DFT results

SiSSe in Pmm2 | rev-vdW-DF2 (remark: doubtful: it relaxed to a cell whose proportions differ from the given one's by over 8%) | energy of formation -0.5 eV/atom
C4H10Br2CuN10 in P-1 | LDA | net moment 0.0 μB/atom
Ti4CoCu8Al3 in P4/mmm | PET-OMat-S (machine-learned potential) | energy of formation -0.1 eV/atom
CaPtAl2 in Cmcm | PBEsol | density 6.183 g/cm³ | mean distance to the nearest neighbour 2.625 Å | lattice constant a 4.181 Å | lattice constant b 10.31 Å | lattice constant c 7.205 Å | mean distance from the Ca site to its 15 nearest neighbours 3.298 Å
Ir2RhCu21 in P2/m | PBEsol | volume 12 Å³/atom
Pb5SnSe6 in P-3m1 | r2SCAN | volume 29 Å³/atom
CdBe4S2Se3 in I-4m2 | PET-OMat-S (machine-learned potential) | elastic constant C44 45.26 GPa | Poisson's ratio (Hill average) 0.262 | longitudinal speed of sound in a polycrystal 5.561 km/s | transverse speed of sound in a polycrystal 3.157 km/s | elastic Debye temperature 397.4 K
HfZrSi2C4 in P3m1, under biaxial strain of +4.5% in the (0001) plane, other dimensions fixed | PBEsol | median energy of the optical transitions 3.718 eV | energy relative to the unstrained cell 57.84 meV/atom | mean in-plane stress, positive in tension 14.41 GPa
Zr2Co2Cu in C2/c | PBEsol (remark: without LO-TO splitting) | top optical phonon 283 cm-1
HfAlGe in Cmcm, under biaxial strain of -1.5% in the (001) plane | r2SCAN | density of states within about 0.2 eV of the Fermi level 0.413 states/eV per atom | energy relative to the unstrained cell 4.139 meV/atom | mean in-plane stress, positive in tension -2.337 GPa
Ir4AgCu in Amm2, -1.2% uniaxial strain along [010] | HSE06 | density of states within about 0.2 eV of the Fermi level 0.664 states/eV per atom | energy relative to the unstrained cell 2.464 meV/atom | uniaxial stress, positive in tension -3.899 GPa
Ga3AlPSb3 in R3m, under biaxial strain of +0.5% in the (0001) plane | LDA | density of states within about 0.2 eV of the Fermi level 0.046 states/eV per atom
Cs2FeF5 in P4/mmm | MS1 | net moment 0.0 μB/atom
1T-MoSe2 | rev-vdW-DF2 | energy of formation -0.5 eV/atom; vs lab value: MoSe2 (P63/mmc): formation enthalpy = -234.2 kJ/mol, or -0.8091 eV/atom (powder, 298.15 K, fluorine-combustion calorimetry)
ZnCdH4F8 in F222 | PBEsol | calculated band gap 4.7 eV
Co3Ir2Si5 in C2/m | HSE06 | calculated band gap 0.0 eV
Ba2AlO4 in I4/mmm | PBEsol | density of states within about 0.2 eV of the Fermi level 1.008 states/eV per atom | shear modulus (Hill average) 43.78 GPa | Young's modulus (Hill average) 114.6 GPa | elastic constant C11 160.0 GPa | elastic constant C12 71.20 GPa | elastic constant C13 69.00 GPa
Ag2CrSe2F in Pmmn, ferromagnetically ordered | PBEsol | calculated band gap 0.0 eV
PbTl2MoWO8 in R3m | PET-OMAD-S (machine-learned potential) | volume 17 Å³/atom
GaNbO4 in Pnc2 | AM05 (remark: doubtful) | mean electron mass 1.45 m_e
Ni2SiGe in Fm-3m, at 8 GPa | LDA | volume 11 Å³/atom
Sc4IrNi2Zn in R-3m | PBEsol+DMFT | largest lasting moment of a d shell in the paramagnet 0.090 μB | largest instantaneous moment of a d shell 1.016 μB | mass enhancement of the quasiparticles 1.143
Lu4Sb2BiAs in R-3m, R-3m order with 20% unlike pairs | PET-OMAD-S (machine-learned potential) (remark: doubtful: it relaxed to a cell whose proportions differ from the given one's by over 8%) | volume 27 Å³/atom
HfPt2 in I4/mmm | SOGGA | volume 17 Å³/atom